DFT results

Calculations on In5Ga2AlN8 (space group P3m1) with WC yield a calculated minimum direct band gap of 0.281 eV.
With GLLB-SC, we obtain for PbCd3SeTe3 (space group Pmm2) ((001)-plane biaxial strain: +1%) a calculated minimum direct band gap of 2.290 eV.
Calculations on C4H8N2O4 (space group C2/m) ([100]–[010] shear strain: +2.4%) with DD-RSH-CAM yield a calculated minimum direct band gap of 7.262 eV.
When In0.4Ga0.6As (alloy, F-43m) is measured, the band gap is 0.9 eV (polycrystal, direct, n-type, extrapolated to 0 K, optical absorption). With revPBE0, we obtain for ordered In0.4Ga0.6As (space group Imm2) ((001)-plane biaxial strain: +3%) a calculated minimum direct band gap of 0.960 eV.
With DD-RSH-CAM, we obtain for C9H6CrO3 (space group P21/m) (at a pressure of 3 GPa) a calculated minimum direct band gap of 5.814 eV.
Calculations on AuCl3 (space group P21/c) ((001)-plane biaxial strain: +2.25%) with evGW0@r2SCAN yield a calculated minimum direct band gap of 3.764 eV and a median photon energy of the optical transitions of 8.775 eV.
With hybrid DFT (HSE06), we obtain for AgH2OCl (space group Pmma) a calculated minimum direct band gap of 2.949 eV and a median photon energy of the optical transitions of 10.36 eV.
With vdW-DF3-opt2, we obtain for CaCu2O2 (space group I41/amd) a calculated minimum direct band gap of 1.442 eV.
With SCAN, we obtain for InAl6BN8 (space group P3m1) a calculated minimum direct band gap of 1.740 eV.
With DFT (r2SCAN), we obtain for Zn3Cd3S5Se (space group P1) (keeping the Mg3Zn3S5Se lattice) a calculated minimum direct band gap of 2.124 eV.
With hybrid DFT (HSE06), we obtain for CaAs (space group P-62m) a calculated minimum direct band gap of 1.593 eV.
Experimentally, SrNbNO2 (perovskite, I4/mcm) has a band gap of 1.8 eV (powder, UV-vis diffuse reflectance spectroscopy). Calculations on SrNbNO2 (space group Ima2) with mBJ yield a calculated minimum direct band gap of 2.286 eV.
With hybrid DFT (HSE06), we obtain for Tl2LiAgBr2Cl2 (space group Pmm2) a calculated minimum direct band gap of 3.479 eV and a median photon energy of the optical transitions of 7.119 eV.
Calculations on NbSbO5 (space group P4/nmm) with sX-LDA yield a calculated minimum direct band gap of 3.853 eV.
Calculations on ordered Mg0.25Hg0.75Se (space group C2/m) with evGW0@r2SCAN yield a calculated minimum direct band gap of 1.372 eV.
In the lab, unstrained Si3N4 (γ, spinel, Fd-3m) shows a band gap of 5.05 eV (direct). Calculations on γ-Si3N4 ((111)-plane biaxial strain: +1.5%) with hybrid DFT (HSE06) yield a calculated minimum direct band gap of 4.428 eV, a median photon energy of the optical transitions of 11.90 eV, a strain energy E_s of 9.576 meV per atom and a mean in-plane stress (negative in compression) of 12.46 GPa.
Calculations on InBiO4 (space group Cmcm) with DD-RSH-CAM yield a calculated minimum direct band gap of 2.743 eV.
Calculations on C6H8N2O2Te (space group P21/c) with rVV10 yield a calculated minimum direct band gap of 1.460 eV.
Calculations on TiZr3SSe7 (space group P3m1) with rVV10 (remark: doubtful: the gap is so narrow that the bands may be crossed or inverted) yield a calculated minimum direct band gap of 0.220 eV.
As measured, LiNbO3 (R3c) has a smallest direct gap of 4.3 eV (single crystal, 298 K, direct transition). With vdW-DF-cx, we obtain for ilmenite-type LiNbO3 a calculated minimum direct band gap of 4.002 eV.
With rev-vdW-DF2, we obtain for Ca2CN2H2 (space group P-3m1) (keeping the Sr2CN2H2 lattice) a calculated minimum direct band gap of 3.366 eV.
Calculations on LaIn2BiSe4 (space group P2/m) ((010)-plane biaxial strain: +1.2%) with AM05 yield a calculated minimum direct band gap of 0.772 eV.
Calculations on H5NCl2 (space group Imm2) with r2SCAN+rVV10 yield a calculated minimum direct band gap of 5.981 eV.
With DFT-LDA, we obtain for Ba2ZnAsBi (space group P21/m) a calculated minimum direct band gap of 0.204 eV.
With mBEEF, we obtain for Ca2HgO3 (space group P-3m1) a calculated minimum direct band gap of 1.881 eV.
With CAM-B3LYP, we obtain for C31H19N3 (space group Cc) ((001)-plane biaxial strain: -1%) a calculated minimum direct band gap of 6.003 eV.
Calculations on CO2-III (space group Cmce) (+1.2% uniaxial strain along [100]) with r2SCAN+D3(BJ) yield a calculated minimum direct band gap of 7.741 eV.
With HSE06+D3(BJ), we obtain for Sc2GeAt2 (space group R-3m) a calculated minimum direct band gap of 1.281 eV.
With hybrid DFT (HSE06), we obtain for Cd2Zn5S4Se3 (space group R3m) a calculated minimum direct band gap of 1.861 eV.
Calculations on n-butane (C4H10) with DFT (PBEsol) yield a calculated minimum direct band gap of 6.800 eV.
With HISS, we obtain for Ag2MgSnSTe3 (space group Cc) a calculated minimum direct band gap of 1.231 eV and a hole conductivity effective mass (directional harmonic mean) of 0.339 mₑ.
As measured, unstrained YVO4 (I41/amd) has a band gap of 3.7 eV (host lattice of activated phosphor). Calculations on YVO4 (space group I41/amd) (+2% biaxial strain parallel to (100), zero out-of-plane strain) with SCAN yield a calculated minimum direct band gap of 3.291 eV.